First-principles data

compound & symmetry & case & functional & remark & result & experiment \\
\hline
Ba1 Mn1 O3 & R3m & +3% biaxial strain in the (0001) plane & PBEsol & - & largest spin moment on one atom 2.552 μB; energy relative to the unstrained cell 17.04 meV/atom; mean in-plane stress, positive in tension 7.215 GPa & unstrained Ba1 Mn1 O3 (hexagonal, P63/mmc): ordered moment = 3 μB (for Mn, 1.8 K) \\
FePO3 & R3m & -1.5% biaxial strain in the (0001) plane, other dimensions held & PBEsol & - & largest spin moment on one atom 3.714 μB; mean in-plane stress, positive in tension -4.898 GPa & - \\
NaCrSe2 & C2/m & - & PBEsol & not the ground state & largest spin moment on one atom 2.744 μB & NaCrSe2 (R-3m): ordered moment = 2.36 μB (for Cr, powder neutron diffraction) \\
Cr2 F5 & C2/c & - & PBEsol & - & largest spin moment on one atom 2.862 μB & ordered moment = 2.66 μB (for Cr, 2 K, neutron powder diffraction) \\
As2 Ni4 Zr1 & P4$_{2}$/mnm & - & PBE & - & largest spin moment on one atom 0.000 μB & - \\
Cu1 F6 Pb1 & P-1 & +2.25% shear strain between [001] and [100] & r2SCAN & - & largest spin moment on one atom 0.846 μB & - \\
Fe1 O3 S1 Sc2 & P-6m2 & - & PBEsol & - & largest spin moment on one atom 3.110 μB & - \\
Br6 Cu1 Fe1 K2 & P4/mmm & - & PBE & doubtful & largest spin moment on one atom 3.602 μB & - \\
Nb1 S8 V1 W2 & Pmm2 & +1% uniaxial strain along [100] & PBE+D3(BJ) & doubtful & largest spin moment on one atom 0.819 μB & - \\
Ba5 Li1 O15 V4 & P1 & - & r2SCAN & - & largest spin moment on one atom 0.950 μB & - \\
Mn4 Se1 Te3 & P4mm & -0.5% biaxial strain in the (001) plane & rev-vdW-DF2 & - & largest spin moment on one atom 3.546 μB; energy relative to the unstrained cell 0.256 meV/atom; mean in-plane stress, positive in tension -0.261 GPa & - \\
Na2 O5 Si1 V1 & P4/nmm & - & r2SCAN & - & largest spin moment on one atom 1.010 μB & - \\
Ba3CoGaO6 & R-3c & - & r2SCAN & - & largest spin moment on one atom 0.000 μB & - \\
Ag2 Cr2 O19 Ti7 & C2/m & - & r2SCAN & - & largest spin moment on one atom 2.450 μB & - \\
CoMnFeSn2 & Pbcm & - & PBE & - & largest spin moment on one atom 3.650 μB & - \\
Bi2 Mn1 Se4 & C2/m & - & LDA+U & - & largest spin moment on one atom 4.435 μB & ordered moment = 3.45 μB (single crystal, for Mn, 4.2 K, single-crystal neutron diffraction) \\